Calculated properties

Formula, Symmetry, System, observed, Theory, Remark, Volume per atom [Å^3/atom]
BaTiAs2O8, #147, -, -, MS0, -, 14.7
ordered SbScSe1.5S0.5Te, #8, -, -, HSE06+D3(BJ), -, 25.7
InHCl, #139, at 2 GPa, -, DFT-PBEsol, doubtful: two programs disagree under PBEsol, 20.4
γ-dimagnesium silicate, -, +1.5% [111] uniaxial strain, unstrained Mg2SiO4 (Fd-3m): volume 9.36 Å³/atom (diffraction), rigid-ion Morse (force field), -, 9.8
ordered HfPtZn0.5Hg0.5, #12, under biaxial strain of +0.8% in the (001) plane, -, DFT-HSE06, -, 18.1
rubidium gold fluoride (Rb2AuF), #63, -, -, r2SCAN+SOC, -, 30.0
γ-iron disilicide, -, -, FeSi2 (P4/mmm): volume 12.47 Å³/atom (diffraction), r2SCAN+rVV10, -, 12.7
lead copper gold oxide (Pb2CuAuO4), #123, -, -, HISS, -, 15.0
Pt-Cd compound PtCd3, #123, -, -, TPSS, -, 19.2
ordered In0.5Ga0.5As0.75Sb0.25, #156, at 2 GPa, -, optB88-vdW, -, 27.7
K4H2SeSI2, #6, -, -, DFT-PBEsol, -, 31.2
yttrium scandium indium nitride (YSc3In2N6), #156, under biaxial strain of +3% in the (10-10) plane, -, DFT-r2SCAN, -, 12.9
barium metavanadate, #12, -, -, DFT-PBEsol, -, 17.8
tritin tetranitride, #166, -, -, DFT-PBEsol, -, 13.0
chalcopyrite magnesium silicon nitride, -, at 10 GPa, -, DFT-r2SCAN, -, 10.0
MgPt2Si2, C2/m, -, -, r2SCAN+SOC, -, 16.4
tricesium hexafluoroscandate, #87, -, -, DFT-r2SCAN, -, 21.9
PbSi3C3Sn, #6, -, -, DFT-PBEsol, -, 15.7
magnesium germanium diphosphide, #122, -, -, MS0, -, 22.0
hafnium(IV) telluride, #164, at 1 GPa, -, HSE06+D3(BJ), -, 27.4
Mg4SnSe5, Immm, -, -, DFT-PBEsol, -, 21.7
Ni6SnAs, P4/mmm, -, -, rev-vdW-DF2, -, 12.1
ordered Cd0.5Zn0.5Se0.5Te0.5, #24, at 6 GPa, -, DFT-r2SCAN, -, 26.0
ordered Cd0.8Hg0.2S, #119, -, -, DFT-r2SCAN, -, 25.5
Ru4Ni2Al5Ga, I4/mmm, -, -, PET-OMat-S (machine-learned potential), -, 13.2
Ba3Ti2S6, I4/mmm, -0.5% biaxial strain in the (001) plane, -, MACE-MPA-0 (machine-learned potential), -, 25.9
niobium(II) oxide, #221, +1% [111] uniaxial strain, unstrained NbO (Pm-3m): volume 12.44 Å³/atom (diffraction), WC, -, 12.4
SrSnSe2, Cm, -, -, DFT-HSE06, -, 30.0
AgLa2, P4/mmm, -, -, MACE-MPA-0 (machine-learned potential), -, 30.8
lithium cadmium nitride (LiCdN), #160, -, -, DFT (LDA), -, 13.3
H4PbNCl3, #146, -, -, DFT-r2SCAN, -, 19.6
R-niobia, -, -1% [010] uniaxial strain, unstrained Nb2O5 (C2/m): volume 14.64 Å³/atom (diffraction), MACE-MPA-0+D3(BJ) (machine-learned potential), -, 14.4